[LDA] GaCuO2 (P3m1): magnetic moment = 0.00 μB per atom
[HSE06@PBE] ordered W0.75Mo0.25S1.75Se0.25 (P3m1): computed E_g (direct) = 1.615 eV
[HSE06@PBE] ordered Ge2.5Si0.5N4 (R-3m), (0001) in-plane biaxial strain of +1%: computed band gap E_g = 3.36 eV
[PBEsol] NbBiBa2O6 (P4/mmm), pressure: 4 GPa: volumetric change = -2.862 %
[CHGNet 0.3.0 (machine-learned potential)] orthorhombic NiGe, +1.6% [100] uniaxial strain, lateral dimensions fixed: strain energy = 1.727 meV atom⁻¹, axial stress under uniaxial loading (tensile positive) = 2.493 GPa
[PBE] ordered Hf0.25Zr0.25Ti0.5O2 (P422) (remark: doubtful: it includes the strain energy of another functional's geometry): heat of formation = -3.39 eV/atom
[PBEsol] PbAl2SrO6 (P4/mmm): electronic DOS in a window of about ±0.2 eV centered on the Fermi energy = 0.585 states/eV per atom
[PBEsol] ordered Sr0.5Ca0.5MnO3 (P4/mmm) (remark: not the ground state): mass per unit volume = 5.225 g/cm^3, ⟨d_NN⟩ = 2.031 angstrom, length of lattice vector a = 5.314 angstrom, c = 3.754 angstrom, ⟨d_NN⟩ (Mn site, 6-fold coordination) = 1.878 angstrom
[PBE] Fe5B2Si (I4/mcm), +1.5% uniaxial strain along [001]: average transverse strain = -0.439 %
[PET-OMat-S (machine-learned potential)] MnLiAs (P4/nmm), +1% biaxial strain in (001), no Poisson relaxation: strain energy = 1.702 meV atom⁻¹, mean in-plane stress (negative in compression) = 1.800 GPa
[SevenNet-0 (machine-learned potential)] Nb2TaVN4 (P4/mmm): frequency of the lowest Γ-point optical mode (negative values denote imaginary frequencies) = -202.8 cm^-1
[MACE-MPA-0 (machine-learned potential)] TaHfPb2O6 (Fm-3m): heat of formation = -2.47 eV/atom
[PW91] fluorite-type CoSi2 (Fm-3m): electronic DOS in a window of about ±0.2 eV centered on the Fermi energy = 0.355 states/eV per atom, Fermi-surface average of v_F = 7.341 10⁵ m/s
[B3LYP] Pb2ZrBaSe7 (Imma): computed E_g (direct) = 0.837 eV
[PET-OMat-S (machine-learned potential)] Zn2CuNi (Pmmm), (010) in-plane biaxial strain of -1.2%: frequency of the lowest Γ-point optical mode (negative values denote imaginary frequencies) = 124.3 cm^-1
[PBEsol+D3(BJ)] ordered In0.5Ga0.5As0.5Sb0.5 (Pmm2), (001) in-plane biaxial strain of +1.5%: frequency of the lowest Γ-point optical mode (negative values denote imaginary frequencies) = 42.76 cm^-1
[PBEsol] NbZrN2 (P4/mmm), (001) in-plane biaxial strain of -0.5%: length of lattice vector a = 3.141 angstrom, c = 4.473 angstrom, mass per unit volume = 7.983 g/cm^3, ⟨d_NN⟩ = 2.221 angstrom, shortest Zr nearest-neighbour distance = 2.221 angstrom, longest Zr–neighbour distance in the first coordination sphere = 2.237 angstrom
[PBE] ordered Ba0.5Sr0.5TiO3 (Fm-3m), +1.6% [001] uniaxial strain, lateral dimensions fixed: ⟨d_NN⟩ = 2.164 angstrom, shortest O nearest-neighbour distance = 1.992 angstrom, longest O–neighbour distance in the first coordination sphere = 2.024 angstrom
[optB88-vdW] ordered RbBr0.5Cl0.5 (P4/mmm): computed E_g (direct) = 4.403 eV
[WC] GaPO4 (I-4) (remark: doubtful): hole eff. mass (directional harmonic avg.) = 4.620 m₀
[PBEsol] Mg2SiO4 (P-3m1) (remark: without LO-TO splitting): highest optical phonon frequency at Γ = 957 cm^-1; vs lab value: Mg2SiO4 (spinel, Fd-3m): highest zone-centre phonon 837 cm⁻¹ (powder, micro-Raman)
[PBE] TiSnBa2O6 (Fm-3m), (001) in-plane biaxial strain of +2%: mass per unit volume = 6.308 g/cm^3, ⟨d_NN⟩ = 2.195 angstrom, shortest O nearest-neighbour distance = 1.966 angstrom, longest O–neighbour distance in the first coordination sphere = 2.143 angstrom, (001) out-of-plane strain = -1.296 %
[PET-OMat-S (machine-learned potential)] AgAu2 (Immm): volume per atom = 17.9 Å3/atom
[PET-OMAD-S (machine-learned potential)] InSbSe3 (R3m): frequency of the lowest Γ-point optical mode (negative values denote imaginary frequencies) = 56.32 cm^-1
[PBEsol] ordered Mg0.5Zn0.5O (Pmc2_1), under uniaxial strain of -0.8% in the [100] direction: longest O–neighbour distance in the first coordination sphere = 1.986 angstrom, average transverse strain = 0.294 %
[PBEsol] Li3Na3Cl4I2 (P2/m): computed band gap E_g = 2.96 eV
[PET-MAD-S 1.6 (machine-learned potential)] HfSi3C2Ge2 (Cm): heat of formation = 0.04 eV/atom
[PBE] ordered InAl0.75Ga0.25Se3 (R3): mass per unit volume = 5.418 g/cm^3, ⟨d_NN⟩ = 2.589 angstrom, length of lattice vector a = 6.757 angstrom, c = 36.22 angstrom, ⟨d_NN⟩ (Se site, 4-fold coordination) = 2.706 angstrom
[PBEsol] GeSi2O6 (C222), (100) in-plane biaxial strain of -2%: length of lattice vector a = 5.276 angstrom, b-axis lattice constant = 8.902 angstrom, c = 5.581 angstrom, mass per unit volume = 2.848 g/cm^3, ⟨d_NN⟩ = 1.635 angstrom, (100) out-of-plane strain = 2.010 %
[PBEsol] Sn8CuAu (C222), under uniaxial strain of +1% in the [100] direction: strain energy = 0.445 meV atom⁻¹, axial stress under uniaxial loading (tensile positive) = 0.624 GPa
[PET-OMAD-S (machine-learned potential)] ordered GaP0.4As0.6 (Imm2), under uniaxial strain of +2% in the [010] direction: strain energy = 2.806 meV atom⁻¹, axial stress under uniaxial loading (tensile positive) = 2.056 GPa
[vdW-DF] Si3CGe2 (P3m1): electronic DOS in a window of about ±0.2 eV centered on the Fermi energy = 0.098 states/eV per atom